Measurements on LiH (Fm-3m) find a volume of 8.45 Å³/atom (diffraction). Calculations on rock-salt LiH with PBE yield a volume of 8 Å³/atom.

With LDA, we obtain for Al$_{2}$BeC$_{2}$ (P-3m1, #164) a hole mass (harmonic mean over directions) of 0.528 m_e.